Computed values

Formula  Symmetry  Case  Method  Remark  Highest zone-center phonon frequency [cm-1]  measured
CdSiN2  R3m  at 16 GPa  DFT-PBE  without LO-TO splitting  1129  -
CsCl  Pm-3m  -3% (110) biaxial strain  DFT-PBE  without LO-TO splitting  101  CsCl (Pm-3m): highest zone-centre phonon 101 cm⁻¹ (film, far-infrared transmission)
Al2AsSb  P-4m2  +1% uniaxial strain along [110]  DFT-PBEsol  without LO-TO splitting  354  -
SnO  -  sheet, +4.8% uniaxial strain along a shortest lattice vector, other dimensions held  PET-OMAD-S (machine-learned potential)  without LO-TO splitting  445  -
AlGa3N4  P3m1  -  DFT-PBE  without LO-TO splitting  740  -
Al3Ga3Cd2  P-4m2  -  PET-MAD-S 1.6 (machine-learned potential)  without LO-TO splitting  219  -
wurtzite InN  P6_3mc  P = 4.5 GPa  PBE+D3(BJ)  without LO-TO splitting  580  InN (F-43m): highest zone-centre phonon 457 cm⁻¹ (film, Raman scattering)
HInO2  Pmn21  -3.6% biaxial strain in the (001) plane, other dimensions held  DFT-PBE  without LO-TO splitting  1817  -
kotulskite (PdTe)  P63/mmc  -  PET-MAD-S 1.6 (machine-learned potential)  without LO-TO splitting  157  -
Co6FeMn  Fm-3m  -  PET-OMat-S (machine-learned potential)  without LO-TO splitting  282  -
Pb2NCl  P-4m2  -  DFT (LDA)  without LO-TO splitting  402  -
orthorhombic Ca2Si  Pnma  uniaxial strain ε = -1% along [010]  SevenNet-0+D3(BJ) (machine-learned potential)  without LO-TO splitting  257  -